Relaxed structures from a DFT study of Te on S's site in Sb2S3 (Pnma)

They can include metastable forms and reference structures, such as a clean host or a free molecule. Learned potentials proposed many of the starting structures, and made any amorphous part.

A periodic cell (S35Sb24Te, charge -2), relaxed in r2SCAN+rVV10 with forces of up to 0.13 eV/Å left:
60
Lattice="0 0 -11.2231 0 -11.4668 0 -11.522 0 0" pbc="T T T"
Sb -9.563 -6.879 -10.611
Sb -2.016 -6.65 -10.615
Sb -5.758 -6.911 -10.534
S -9.565 -1.365 -10.166
S -1.95 -1.396 -10.2
S -5.849 -1.415 -10.105
S -1.915 -9.098 -9.57
S -5.767 -9.17 -9.531
S -9.615 -9.119 -9.544
Sb -0.058 -2.509 -8.888
S -7.668 -6.279 -8.761
S -3.871 -6.287 -8.753
Sb -3.785 -2.619 -8.829
Sb -7.703 -2.616 -8.659
Te -11.51 -5.951 -8.608
S -3.863 -0.494 -7.466
S -7.723 -0.496 -7.405
S -11.51 -0.45 -7.444
Sb -3.814 -8.368 -7.3
Sb -7.649 -8.34 -7.296
Sb -11.52 -8.409 -7.164
S -5.76 -3.399 -6.784
S -1.918 -3.361 -6.797
S -9.649 -3.39 -6.713
S -5.723 -7.272 -6.012
S -9.547 -7.301 -5.938
S -1.941 -7.288 -5.926
Sb -5.738 -1.192 -5.651
Sb -1.941 -1.177 -5.67
Sb -9.633 -1.175 -5.624
Sb -7.671 -4.672 -4.733
Sb -11.463 -4.574 -4.691
Sb -3.9 -4.605 -4.697
S -7.702 -10.062 -4.61
S -3.863 -10.073 -4.6
S -0.04 -10.025 -4.564
S -7.668 -2.287 -4.054
S -3.863 -2.239 -4.001
S -0.031 -2.238 -3.94
Sb -9.603 -8.875 -3.379
Sb -5.788 -8.917 -3.397
Sb -1.973 -8.901 -3.358
S -9.569 -5.157 -3.114
S -5.775 -5.175 -3.112
S -1.951 -5.176 -3.062
S -9.614 -10.927 -1.835
S -5.75 -10.948 -1.828
S -1.921 -10.922 -1.79
Sb -1.942 -3.156 -1.291
Sb -9.194 -2.589 -1.176
S -11.499 -7.971 -1.104
S -7.642 -8.044 -1.128
S -3.879 -8.015 -1.097
Sb -6.242 -2.55 -1.123
S -0.037 -4.253 -0.27
Sb -7.686 -10.329 -0.16
S -7.717 -4.348 -0.187
S -3.672 -4.384 -0.09
Sb -3.771 -10.238 -0.019
Sb -0.043 -10.191 -0.028

A periodic cell (S35Sb24Te, charge -2), relaxed in r2SCAN+rVV10 with forces of up to 0.15 eV/Å left:
60
Lattice="0 0 -11.2231 0 -11.4668 0 -11.522 0 0" pbc="T T T"
Sb -5.806 -6.969 -10.554
Sb -9.515 -6.932 -10.612
Sb -1.98 -6.837 -10.535
S -1.964 -1.199 -10.463
S -5.932 -1.334 -10.395
S -9.51 -1.302 -10.318
S -1.942 -9.127 -9.584
S -9.62 -9.163 -9.541
S -5.754 -9.206 -9.504
Sb -7.705 -2.498 -9.168
Sb -3.437 -2.716 -9.129
Sb -0.421 -2.623 -9.079
S -7.663 -6.291 -8.783
S -3.859 -6.266 -8.77
Te -11.52 -5.97 -8.622
S -3.724 -0.658 -7.408
S -7.658 -0.555 -7.408
S -0.153 -0.611 -7.389
Sb -7.648 -8.322 -7.258
Sb -3.836 -8.301 -7.244
Sb -11.496 -8.378 -7.049
S -5.702 -3.553 -6.572
S -9.647 -3.507 -6.591
S -1.914 -3.539 -6.325
S -5.741 -7.193 -6.001
S -9.531 -7.225 -5.909
S -1.927 -7.218 -5.899
Sb -9.585 -1.233 -5.717
Sb -5.732 -1.249 -5.739
Sb -1.938 -1.161 -5.625
Sb -11.503 -4.571 -4.774
Sb -7.675 -4.568 -4.808
Sb -3.886 -4.588 -4.777
S -7.721 -10.045 -4.605
S -3.881 -10.003 -4.605
S -0.025 -9.962 -4.581
S -7.687 -2.252 -3.943
S -11.451 -2.315 -3.755
S -3.909 -2.34 -3.755
Sb -9.568 -8.906 -3.294
Sb -5.818 -8.934 -3.296
Sb -1.988 -8.867 -3.346
S -9.53 -5.187 -3.01
S -5.823 -5.205 -3.016
S -1.904 -5.244 -3.026
S -5.78 -10.995 -1.858
S -1.922 -10.914 -1.853
S -9.628 -10.97 -1.837
Sb -1.906 -3.113 -1.728
Sb -9.557 -3.092 -1.544
Sb -5.793 -3.098 -1.516
S -7.649 -8.079 -1.094
S -11.52 -7.985 -1.086
S -3.899 -8.044 -1.142
S -3.788 -4.209 -0.324
S -0.002 -4.173 -0.337
S -7.682 -4.297 -0.243
Sb -7.717 -10.513 -0.053
Sb -3.844 -10.292 -0.106
Sb -0.028 -10.234 -0.065

A periodic cell (S35Sb24Te, charge -2), relaxed in r2SCAN+rVV10 with forces of up to 0.13 eV/Å left:
60
Lattice="0 0 -11.2231 0 -11.4668 0 -11.522 0 0" pbc="T T T"
Sb -3.74 -10.3 -11.171
Sb -0.025 -10.242 -11.185
Sb -2.009 -6.685 -10.598
Sb -5.749 -6.968 -10.485
Sb -9.543 -6.935 -10.55
S -9.579 -1.443 -10.198
S -1.958 -1.449 -10.224
S -5.853 -1.491 -10.129
S -1.906 -9.155 -9.552
S -9.596 -9.18 -9.507
S -5.741 -9.216 -9.463
Sb -0.068 -2.549 -8.911
Sb -3.793 -2.665 -8.831
S -7.66 -6.319 -8.718
S -3.837 -6.319 -8.721
Sb -7.722 -2.652 -8.692
Te -11.514 -5.968 -8.56
S -7.739 -0.514 -7.453
S -3.861 -0.52 -7.495
S -0.007 -0.476 -7.478
Sb -3.78 -8.384 -7.251
Sb -7.628 -8.366 -7.232
Sb -11.496 -8.413 -7.084
S -5.762 -3.411 -6.809
S -1.925 -3.399 -6.778
S -9.67 -3.404 -6.735
S -5.696 -7.292 -5.985
S -9.533 -7.309 -5.89
S -1.914 -7.297 -5.869
Sb -9.653 -1.181 -5.677
Sb -5.771 -1.202 -5.683
Sb -1.969 -1.199 -5.693
Sb -7.668 -4.688 -4.765
Sb -11.459 -4.571 -4.712
Sb -3.895 -4.62 -4.715
S -7.695 -10.087 -4.583
S -3.845 -10.111 -4.558
S -0.024 -10.049 -4.519
S -7.67 -2.293 -4.098
S -3.881 -2.255 -4.01
S -0.034 -2.246 -3.941
Sb -5.775 -8.988 -3.337
Sb -9.595 -8.929 -3.3
Sb -1.966 -8.948 -3.284
S -9.548 -5.16 -3.118
S -5.797 -5.186 -3.127
S -1.958 -5.198 -3.084
S -9.585 -10.977 -1.796
S -5.742 -11.009 -1.797
S -1.908 -10.97 -1.743
Sb -1.959 -3.212 -1.299
Sb -9.218 -2.734 -1.224
S -7.619 -8.111 -1.071
S -3.88 -8.082 -1.05
S -11.477 -8.035 -1.072
Sb -6.247 -2.662 -1.147
S -0.045 -4.314 -0.287
S -7.723 -4.443 -0.188
Sb -7.662 -10.403 -0.118
S -3.668 -4.458 -0.09

A periodic cell (S71Sb48Te, charge +1, atomic moments summing to 0.7 μB), relaxed in r2SCAN+rVV10:
120
Lattice="0 11.4668 -11.2231 0 -11.4668 -11.2231 -11.522 0 -11.2231" pbc="T T T"
Sb -9.599 -1.187 -28.081
S -7.683 1.425 -26.996
S -7.677 -2.298 -26.32
Sb -9.591 2.535 -25.712
S -9.596 -5.215 -25.552
S -9.609 6.259 -25.546
S -9.604 0.513 -24.209
S -5.762 0.515 -24.219
Sb -9.601 -3.188 -24.042
Sb -5.766 -3.197 -24.026
S -7.69 3.438 -23.457
S -7.691 -4.286 -22.759
S -7.684 7.176 -22.761
Sb -3.844 1.149 -22.477
Sb -7.689 1.167 -22.46
Sb -9.53 -6.925 -21.75
Sb -9.615 4.566 -21.683
Sb -5.803 4.552 -21.674
S -9.583 -1.411 -21.41
S -5.754 -1.441 -21.397
S -1.918 -1.444 -21.398
S -9.598 10.025 -21.398
S -9.61 -9.166 -20.72
S -9.604 2.295 -20.702
S -5.77 2.28 -20.703
S -1.93 2.278 -20.697
Sb -7.682 -2.527 -20.129
Sb -3.836 -2.541 -20.132
Sb -11.519 -2.437 -20.115
Sb -11.519 8.925 -20.139
Sb -7.678 8.929 -20.135
S -7.676 -6.268 -19.959
S -3.839 -6.255 -19.935
S -7.688 5.208 -19.928
S -3.865 5.188 -19.939
S -7.679 -0.509 -18.604
S -3.838 -0.523 -18.608
S -0.003 -0.529 -18.605
S -7.687 10.95 -18.611
Sb -7.674 -8.301 -18.434
Sb -3.865 3.146 -18.408
Sb -7.69 3.181 -18.402
Sb -0.016 3.033 -18.251
S -1.923 -3.452 -17.844
S -9.614 -3.405 -17.843
S -5.77 -3.442 -17.844
S -9.599 8.018 -17.844
S -5.756 8.027 -17.847
S -5.781 -7.186 -17.162
S -5.756 4.279 -17.153
S -9.613 -7.229 -17.115
S -1.929 -7.176 -17.148
S -1.945 4.22 -17.095
S -9.602 4.293 -17.145
Sb -5.758 -1.175 -16.858
Sb -1.928 -1.191 -16.855
Sb -5.765 10.293 -16.863
Sb -9.6 -1.147 -16.846
Sb -7.684 -4.554 -16.077
Sb -3.843 -4.57 -16.084
Sb -0.001 -4.57 -16.083
Sb -7.68 6.902 -16.08
Sb -3.843 6.917 -16.075
S -3.842 -10.032 -15.793
S -7.691 1.435 -15.781
S -3.848 1.408 -15.764
S 0 1.427 -15.754
S -7.682 -2.29 -15.092
S -3.846 -2.305 -15.099
S -0.001 -2.305 -15.093
S -3.842 9.181 -15.095
Sb -5.76 -8.941 -14.533
Sb -1.925 -8.923 -14.527
Sb -5.773 2.517 -14.515
Sb -1.95 2.529 -14.489
Sb -9.608 2.551 -14.521
S -5.771 -5.223 -14.334
S -1.924 -5.219 -14.331
S -5.751 6.25 -14.33
S -1.917 6.26 -14.323
S -1.932 -10.951 -13.005
S -9.614 0.528 -12.996
S -5.762 0.504 -12.986
S -1.919 0.501 -12.982
Sb -9.607 -3.19 -12.795
Sb -5.758 -3.209 -12.804
Sb -1.925 -3.191 -12.822
Sb -1.926 8.279 -12.793
S -3.879 -8.035 -12.252
S -7.649 3.419 -12.254
S -0.024 -8.018 -12.231
S -3.832 3.429 -12.231
S -0.001 3.441 -12.231
S -0.004 -4.269 -11.555
S -3.831 -4.3 -11.535
S -3.846 7.178 -11.536
S -0.005 7.183 -11.534
Sb -0.01 -10.295 -11.251
Sb -7.692 1.154 -11.242
Sb -3.848 1.161 -11.233
Sb -0.009 1.178 -11.227
Sb -2.024 -6.959 -10.504
Sb -5.729 4.558 -10.468
Sb -1.915 4.563 -10.463
S -5.754 -1.451 -10.176
S -1.935 -1.418 -10.189
S -5.761 2.29 -9.48
S -1.921 2.294 -9.476
Sb -3.834 -2.532 -8.903
S -0.002 5.218 -8.709
Te -0.014 -5.965 -8.553
S -3.845 -0.509 -7.386
S -0.004 -0.44 -7.366
Sb -3.838 3.186 -7.19
Sb -0.001 3.194 -7.183
S -1.911 -3.402 -6.618
Sb -1.929 -1.144 -5.621
Sb -0.004 -4.533 -4.832
S 0 1.452 -4.554
S -0.002 -2.268 -3.857

A periodic cell (S71Sb48Te), relaxed in r2SCAN+rVV10:
120
Lattice="0 11.4668 -11.2231 0 -11.4668 -11.2231 -11.522 0 -11.2231" pbc="T T T"
Sb -9.595 -1.178 -28.077
S -7.688 1.405 -26.998
S -7.675 -2.298 -26.321
Sb -9.58 2.531 -25.726
S -9.594 -5.21 -25.547
S -9.606 6.263 -25.545
S -9.613 0.501 -24.207
S -5.783 0.489 -24.215
Sb -9.6 -3.172 -24.046
Sb -5.759 -3.195 -24.021
S -7.697 3.421 -23.448
S -7.686 -4.283 -22.764
S -7.687 7.177 -22.759
Sb -7.69 1.152 -22.459
Sb -3.843 1.156 -22.47
Sb -9.533 -6.889 -21.743
Sb -5.793 4.548 -21.681
Sb -9.61 4.551 -21.686
S -9.581 -1.411 -21.396
S -5.757 -1.445 -21.385
S -1.919 -1.441 -21.388
S -9.603 10.027 -21.388
S -9.594 -9.147 -20.733
S -9.605 2.292 -20.689
S -5.772 2.283 -20.699
S -1.933 2.319 -20.735
Sb -7.683 -2.531 -20.119
Sb -3.837 -2.543 -20.124
Sb -11.52 -2.44 -20.109
Sb -11.521 8.925 -20.129
Sb -7.684 8.923 -20.125
S -7.661 -6.261 -19.943
S -3.835 -6.255 -19.932
S -11.521 5.219 -19.931
S -7.686 5.211 -19.932
S -3.862 5.202 -19.947
Te -11.513 -5.942 -19.775
S -7.676 -0.505 -18.601
S -3.837 -0.519 -18.604
S 0.001 -0.522 -18.603
S -7.684 10.946 -18.606
Sb -7.673 -8.294 -18.425
Sb -11.52 3.199 -18.407
Sb -7.682 3.187 -18.409
Sb -3.847 3.173 -18.424
Sb 0.001 3.098 -18.278
S -9.613 -3.397 -17.839
S -5.766 -3.433 -17.841
S -1.919 -3.447 -17.835
S -9.604 8.02 -17.836
S -5.757 8.033 -17.841
S -5.772 -7.19 -17.153
S -5.751 4.278 -17.152
S -9.576 -7.239 -17.074
S -1.924 -7.174 -17.144
S -1.947 4.229 -17.074
S -9.596 4.293 -17.144
Sb -5.76 -1.166 -16.851
Sb -1.924 -1.177 -16.853
Sb -5.762 10.301 -16.851
Sb -9.59 -1.14 -16.832
Sb -3.844 -4.565 -16.082
Sb 0 -4.565 -16.071
Sb -7.684 -4.546 -16.075
Sb -7.681 6.901 -16.082
Sb -3.842 6.92 -16.074
S -3.842 -10.025 -15.775
S -7.68 1.441 -15.775
S -3.837 1.404 -15.771
S -0.001 1.441 -15.762
S -11.52 1.461 -15.764
S -7.681 -2.282 -15.087
S -3.846 -2.298 -15.098
S 0.001 -2.298 -15.088
S -3.841 9.184 -15.087
Sb -5.769 -8.953 -14.505
Sb -1.925 -8.917 -14.497
Sb -5.758 2.517 -14.504
Sb -1.944 2.53 -14.502
Sb -9.598 2.55 -14.498
S -5.774 -5.214 -14.329
S -1.929 -5.209 -14.324
S -5.751 6.252 -14.328
S -1.916 6.264 -14.323
S -1.917 -10.945 -12.988
S -9.606 0.524 -12.987
S -5.744 0.491 -12.99
S -1.912 0.502 -12.982
Sb -9.605 -3.185 -12.796
Sb -5.766 -3.194 -12.799
Sb -1.923 -3.172 -12.822
Sb -1.92 8.282 -12.795
S -3.899 -8.065 -12.268
S -7.624 3.405 -12.266
S 0.001 -8.006 -12.248
S -3.826 3.422 -12.223
S 0 3.433 -12.22
S 0.001 -4.245 -11.559
S -3.837 -4.283 -11.542
S -3.836 7.176 -11.535
S 0 7.182 -11.534
Sb -0.004 -10.256 -11.227
Sb -7.686 1.16 -11.244
Sb -3.839 1.153 -11.235
Sb -0.003 1.167 -11.231
Sb -1.984 -6.89 -10.525
Sb -5.731 4.548 -10.458
Sb -1.909 4.552 -10.462
S -5.765 -1.447 -10.162
S -1.94 -1.411 -10.174
S -5.752 2.284 -9.473
S -1.917 2.292 -9.466
Sb -3.836 -2.531 -8.896
S -3.845 -0.506 -7.379
S 0.001 -0.447 -7.351
Sb -3.837 3.188 -7.186
S -1.91 -3.396 -6.613
Sb -1.932 -1.138 -5.609
Sb -0.001 -4.531 -4.841
S 0 -2.269 -3.859

A periodic cell (S71Sb48Te, charge +2), relaxed in r2SCAN+rVV10:
120
Lattice="0 11.4668 -11.2231 0 -11.4668 -11.2231 -11.522 0 -11.2231" pbc="T T T"
Sb -9.611 -1.178 -28.046
S -7.672 1.609 -27.033
S -7.703 -2.281 -26.289
S -9.627 6.229 -25.561
S -9.61 -5.227 -25.53
Sb -9.455 2.654 -25.482
S -9.616 0.499 -24.316
S -5.685 0.591 -24.319
Sb -9.626 -3.223 -23.995
Sb -5.774 -3.172 -24.022
S -7.708 3.394 -23.629
S -11.495 3.402 -23.513
S -7.688 7.151 -22.753
S -7.678 -4.282 -22.746
Sb -7.599 1.127 -22.578
Sb -3.834 1.136 -22.483
Sb -11.452 1.175 -22.418
Sb -9.489 -6.909 -21.811
Sb -9.635 4.553 -21.71
Sb -5.795 4.607 -21.561
S -9.603 -1.408 -21.403
S -5.775 -1.422 -21.401
S -1.929 -1.445 -21.401
S -9.602 10.023 -21.41
S -9.556 -9.159 -20.764
S -9.575 2.254 -20.791
S -5.851 2.258 -20.794
S -1.967 2.191 -20.721
Sb -7.703 -2.504 -20.125
Sb -3.856 -2.539 -20.143
Sb -7.677 8.945 -20.128
S -7.593 -6.228 -20.024
S -11.494 5.193 -19.972
S -3.924 5.148 -19.92
S -7.729 5.183 -19.909
Te -11.222 -5.945 -19.619
Sb -7.493 -8.376 -18.786
S -0.006 -0.553 -18.592
S -7.675 -0.501 -18.586
S -3.852 -0.538 -18.598
S -11.52 -0.423 -18.573
S -7.693 10.97 -18.6
Sb -3.991 3.095 -18.36
Sb -11.492 3.168 -18.414
Sb -7.728 3.155 -18.354
Sb -0.291 2.695 -18.014
S -5.77 -3.466 -17.833
S -1.926 -3.474 -17.845
S -9.629 -3.378 -17.841
S -9.604 8.039 -17.822
S -5.781 8.05 -17.82
S -10.075 -7.016 -17.699
S -5.676 -7.265 -17.284
S -1.847 -7.158 -17.177
S -2.098 4.208 -17.136
S -9.612 4.302 -17.137
S -5.829 4.285 -17.13
Sb -5.753 -1.196 -16.846
Sb -1.945 -1.221 -16.829
Sb -9.589 -1.135 -16.832
Sb -5.777 10.322 -16.848
Sb -7.681 -4.569 -16.092
Sb -3.839 -4.59 -16.104
Sb -0.01 -4.562 -16.066
Sb -7.709 6.926 -16.064
Sb -3.879 6.936 -16.058
S -3.766 -10.028 -15.861
S -7.721 1.441 -15.783
S -3.891 1.413 -15.817
S -11.505 1.457 -15.78
S -0.097 1.471 -15.785
S -7.689 -2.324 -15.087
S -3.841 -2.336 -15.092
S -0.011 -2.296 -15.075
S -3.848 9.197 -15.081
Sb -5.705 -8.853 -14.695
Sb -1.891 -8.902 -14.563
Sb -5.799 2.509 -14.498
Sb -9.603 2.57 -14.512
Sb -2.031 2.554 -14.517
S -5.791 -5.249 -14.361
S -1.919 -5.248 -14.327
S -1.947 6.25 -14.311
S -5.765 6.266 -14.318
S -1.922 0.477 -13.059
S -1.921 -10.928 -13.012
S -9.619 0.517 -13.006
S -5.751 0.45 -13.046
Sb -1.927 -3.261 -12.766
Sb -9.605 -3.22 -12.795
Sb -5.765 -3.249 -12.796
Sb -1.933 8.273 -12.794
S -7.599 3.375 -12.287
S -3.789 -7.983 -12.173
S -0.031 -8.032 -12.21
S -3.851 3.372 -12.233
S -3.849 -4.359 -11.522
S -0.006 -4.343 -11.487
S -3.866 7.185 -11.527
S -0.01 7.173 -11.526
Sb -3.776 1.04 -11.391
Sb -7.755 1.117 -11.277
Sb -0.036 -10.32 -11.247
Sb -2.043 -7.066 -10.545
Sb -1.887 4.541 -10.486
Sb -5.652 4.573 -10.51
S -5.763 -1.463 -10.183
S -1.949 -1.43 -10.175
S -1.857 2.255 -9.548
S -5.771 2.324 -9.382
Sb -3.843 -2.53 -8.883
Sb 0.001 8.918 -8.927
Sb -0.003 -2.435 -8.844
S -3.761 5.189 -8.757
S -3.863 -0.505 -7.376
Sb -3.725 3.141 -7.212
S -1.931 -3.389 -6.624
Sb -1.94 -1.138 -5.616
Sb -0.039 -4.499 -4.805
S -0.012 -2.244 -3.82

A periodic cell (S71Sb48Te, charge -2), relaxed in r2SCAN+rVV10:
120
Lattice="0 11.4668 -11.2231 0 -11.4668 -11.2231 -11.522 0 -11.2231" pbc="T T T"
Sb -11.033 2.621 -29.175
Sb -9.604 -1.174 -28.118
S -11.466 1.416 -26.924
S -7.731 1.398 -26.944
S -7.667 -2.311 -26.319
S -9.601 -5.212 -25.562
Sb -9.601 2.585 -25.485
S -9.605 6.286 -25.491
S -5.815 0.505 -24.266
S -9.608 0.469 -24.195
Sb -9.606 -3.166 -24.08
Sb -5.759 -3.186 -24.074
S -11.506 3.42 -23.478
S -7.712 3.412 -23.475
S -7.687 -4.25 -22.793
S -7.675 7.213 -22.746
Sb -11.506 -10.273 -22.509
Sb -7.612 1.143 -22.476
Sb -3.778 1.158 -22.511
Sb -9.619 4.533 -21.689
Sb -9.487 -6.782 -21.624
Sb -5.725 4.555 -21.636
S -9.588 -1.441 -21.406
S -5.771 -1.448 -21.387
S -1.939 -1.436 -21.376
S -9.606 10.029 -21.381
S -9.6 -9.186 -20.935
S -1.901 2.242 -20.815
S -5.752 2.264 -20.753
S -9.616 2.299 -20.685
Sb -7.689 -2.583 -20.179
Sb -11.517 -2.547 -20.164
Sb -3.847 -2.553 -20.123
Sb -7.677 8.914 -20.122
S -7.655 5.204 -19.957
S -7.681 -6.357 -19.934
S -3.904 -6.292 -19.921
S -3.822 5.181 -19.943
Te -11.479 -6.129 -19.687
S -7.687 -0.559 -18.618
S -11.517 -0.513 -18.601
S -3.861 -0.539 -18.595
S -0.013 -0.526 -18.6
S -7.676 10.939 -18.599
Sb -7.691 3.164 -18.424
Sb -3.808 3.184 -18.207
Sb -8.101 -8.854 -17.954
S -1.926 -3.45 -17.856
S -9.605 8.022 -17.866
S -5.761 8.019 -17.866
S -5.78 -3.465 -17.815
S -9.614 -3.437 -17.815
S -1.877 -7.146 -17.158
S -9.607 4.298 -17.213
S -5.816 4.31 -17.163
S -9.54 -7.123 -16.891
S -5.563 -7.107 -16.929
Sb -9.603 -1.14 -16.872
S -2.159 4.365 -16.909
Sb -5.788 -1.187 -16.825
Sb -1.985 -1.203 -16.83
Sb -5.695 10.258 -16.822
Sb -7.695 -4.555 -16.055
Sb -3.903 -4.628 -16.087
Sb -0.031 -4.575 -16.078
Sb -11.506 -4.541 -16.058
Sb -7.656 6.895 -16.089
Sb -3.772 6.851 -16.077
S -3.867 -10.042 -15.805
S -3.814 1.417 -15.812
S -7.673 1.45 -15.833
S -11.515 -2.277 -15.074
S -7.685 -2.283 -15.076
S -3.854 -2.299 -15.096
S -0.014 -2.312 -15.091
S -3.835 9.184 -15.089
Sb -5.673 -8.854 -14.538
Sb -9.608 2.529 -14.497
Sb -5.808 2.524 -14.466
Sb -2.015 2.608 -14.52
Sb -1.867 -8.915 -14.445
S -5.764 -5.186 -14.294
S -1.919 -5.225 -14.314
S -5.766 6.233 -14.323
S -1.923 6.284 -14.291
S -1.956 -11.002 -13.07
S -9.607 0.472 -13.081
S -5.725 0.451 -13.074
S -1.876 0.498 -13.048
Sb -5.752 -3.15 -12.784
Sb -1.925 -3.165 -12.848
Sb -9.606 -3.143 -12.773
Sb -1.942 8.321 -12.783
S -0.043 -8.08 -12.411
S -7.624 3.358 -12.405
S -3.881 -8.081 -12.339
S -3.82 3.395 -12.323
S -0.003 -4.227 -11.568
S -3.837 -4.265 -11.542
S -3.843 7.197 -11.54
S -0.015 7.215 -11.526
Sb -0.09 1.148 -11.259
Sb -7.722 1.161 -11.289
Sb -3.917 1.158 -11.283
Sb -1.924 -6.904 -10.43
Sb -5.839 4.548 -10.365
Sb -2.022 4.538 -10.429
S -1.927 -1.431 -10.174
S -5.746 -1.439 -10.147
S -5.776 2.208 -9.58
S -1.949 2.258 -9.526
Sb -3.83 -2.551 -8.911
Sb -0.006 8.917 -8.913
S -0.045 5.21 -8.745
S -3.818 -0.536 -7.371
Sb -0.007 3.181 -7.217
Sb -3.88 3.181 -6.967
S -1.893 -3.44 -6.588
Sb -1.902 -1.16 -5.606
S -0.01 1.464 -4.592

A periodic cell (S35Sb24Te, charge +2), relaxed in r2SCAN+rVV10:
60
Lattice="0 0 -11.2231 0 -11.4668 0 -11.522 0 0" pbc="T T T"
Sb -2.03 -6.89 -10.649
Sb -9.526 -7.065 -10.534
Sb -5.839 -6.832 -10.433
S -9.571 -1.396 -10.183
S -5.772 -1.408 -10.181
S -1.948 -1.374 -10.183
S -1.969 -9.145 -9.594
S -9.626 -9.293 -9.527
S -5.679 -9.146 -9.439
Sb -7.678 -2.509 -8.886
Sb -3.839 -2.457 -8.88
Sb -0.01 -2.397 -8.852
S -3.896 -6.204 -8.812
S -7.692 -6.312 -8.742
Te -0.331 -5.872 -8.463
Sb -3.907 -8.346 -7.554
S -7.665 -0.506 -7.352
S -3.854 -0.454 -7.342
S -0.006 -0.425 -7.317
Sb -7.626 -8.371 -7.159
Sb -11.277 -8.695 -6.826
S -9.6 -3.386 -6.626
S -5.74 -3.417 -6.582
S -1.894 -3.336 -6.6
S -1.494 -6.929 -6.52
S -5.718 -7.249 -6.046
S -9.489 -7.21 -5.908
Sb -9.567 -1.158 -5.578
Sb -5.77 -1.148 -5.598
Sb -1.938 -1.112 -5.556
Sb -7.654 -4.533 -4.857
Sb -3.832 -4.525 -4.853
Sb -11.491 -4.472 -4.801
S -7.723 -10.042 -4.621
S -11.517 -9.9 -4.562
S -3.836 -9.888 -4.581
S -7.685 -2.278 -3.855
S -3.822 -2.282 -3.833
S -11.514 -2.222 -3.811
Sb -5.794 -8.891 -3.407
Sb -9.55 -8.861 -3.29
Sb -2.083 -8.809 -3.072
S -9.581 -5.209 -3.097
S -5.739 -5.188 -3.133
S -1.894 -5.223 -3.105
S -9.642 -10.962 -1.829
S -5.839 -10.922 -1.848
S -1.93 -10.944 -1.836
Sb -5.745 -3.184 -1.557
Sb -9.575 -3.232 -1.533
Sb -1.888 -3.234 -1.54
S -3.91 -8.1 -1.17
S -0.01 -8.059 -1.057
S -7.754 -8.023 -0.938
S -7.635 -4.325 -0.286
S -3.83 -4.287 -0.296
S -11.485 -4.331 -0.249
Sb -7.806 -10.41 -0.11
Sb -3.902 -10.354 -0.086
Sb -0.06 -10.308 -0.001

A periodic cell (S71Sb48Te, charge +2), relaxed in r2SCAN+rVV10:
120
Lattice="0 11.4668 -11.2231 0 -11.4668 -11.2231 -11.522 0 -11.2231" pbc="T T T"
Sb -11.254 2.706 -29.237
Sb -9.591 -1.22 -28.05
S -7.664 1.41 -27.037
S -11.457 1.482 -27.012
S -7.697 -2.336 -26.316
Sb -9.518 2.556 -25.729
S -9.613 -5.252 -25.555
S -9.596 6.257 -25.536
S -9.622 0.477 -24.284
S -5.796 0.451 -24.273
Sb -9.613 -3.262 -23.999
Sb -5.777 -3.249 -24.022
S -7.694 3.372 -23.466
S -11.516 -8.033 -23.449
S -7.687 -4.359 -22.747
S -7.681 7.182 -22.75
Sb -7.775 1.044 -22.612
Sb -11.512 -10.317 -22.485
Sb -3.798 1.113 -22.515
Sb -9.502 -7.061 -21.77
Sb -9.654 4.542 -21.71
Sb -5.887 4.573 -21.729
S -5.771 -1.457 -21.409
S -9.578 -1.426 -21.4
S -1.933 -1.435 -21.412
S -9.611 10.027 -21.403
S -9.672 2.258 -20.769
S -1.983 2.303 -20.785
S -9.576 -9.274 -20.73
S -5.769 2.317 -20.615
Sb -7.686 -2.53 -20.115
Sb -3.853 -2.516 -20.134
Sb -7.68 8.932 -20.147
S -7.774 5.191 -19.979
S -3.95 5.24 -20.036
S -7.623 -6.329 -19.93
S -3.816 -6.28 -19.91
Sb -4.041 3.093 -18.797
S -7.668 -0.507 -18.602
S -3.847 -0.497 -18.598
S -0.011 -0.548 -18.588
S -7.689 10.929 -18.598
Sb -7.558 -8.37 -18.353
Sb -7.802 3.141 -18.436
S -9.605 -3.389 -17.847
S -5.756 -3.419 -17.818
S -1.935 -3.431 -17.819
S -9.613 7.996 -17.846
S -5.768 8.005 -17.841
S -1.482 4.456 -17.71
S -5.85 4.202 -17.285
S -9.684 4.305 -17.174
S -9.452 -7.246 -17.137
S -5.712 -7.18 -17.137
S -1.927 -7.168 -17.144
Sb -5.779 10.273 -16.85
Sb -1.927 -1.178 -16.82
Sb -9.586 -1.138 -16.841
Sb -5.761 -1.147 -16.846
Sb -0.01 -4.565 -16.068
Sb -7.662 -4.53 -16.062
Sb -3.838 -4.543 -16.066
Sb -7.7 6.88 -16.108
Sb -3.858 6.902 -16.095
Sb -11.502 -4.502 -16.032
S -7.76 1.437 -15.863
S -3.828 -10.023 -15.789
S -3.862 1.61 -15.812
S -7.691 -2.268 -15.081
S -3.837 -2.288 -15.065
S -0.006 -2.303 -15.075
S -3.85 9.148 -15.094
Sb -5.829 2.612 -14.69
Sb -9.641 2.558 -14.56
Sb -5.755 -8.957 -14.501
Sb -1.944 -8.899 -14.524
S -5.746 6.22 -14.367
S -5.779 -5.201 -14.321
S -1.929 -5.228 -14.311
Sb -2.081 2.661 -14.267
S -1.914 6.225 -14.342
S -1.918 0.513 -13.083
S -5.852 0.587 -13.095
S -1.924 -10.952 -13.016
S -9.62 0.525 -13.025
Sb -9.617 -3.193 -12.788
Sb -5.775 -3.174 -12.798
Sb -1.917 -3.223 -12.773
Sb -1.944 8.245 -12.803
S -3.832 3.396 -12.393
S -3.943 -8.098 -12.301
S -0.043 3.402 -12.279
S -7.747 3.485 -12.173
S -3.864 -4.285 -11.529
S -0.007 -4.341 -11.49
S -3.851 7.148 -11.532
S -0.015 7.173 -11.527
Sb -7.725 1.133 -11.274
Sb -3.956 1.132 -11.348
Sb -0.086 1.17 -11.195
Sb -2.052 -6.913 -10.609
Sb -1.909 4.558 -10.482
Sb -5.742 4.606 -10.349
S -5.763 -1.42 -10.18
S -1.928 -1.409 -10.179
S -5.701 2.258 -9.571
S -1.961 2.258 -9.566
Sb -3.83 -2.506 -8.905
Sb -0.012 8.927 -8.926
Sb 0 -2.435 -8.85
S -0.04 5.188 -8.748
Te -0.33 -5.939 -8.406
S -3.864 -0.503 -7.365
S -0.012 -0.426 -7.35
Sb -0.038 3.161 -7.19
Sb -3.812 3.151 -7.14
S -1.908 -3.374 -6.624
Sb -1.936 -1.133 -5.608
S -0.027 1.46 -4.563
S -0.001 -2.244 -3.831
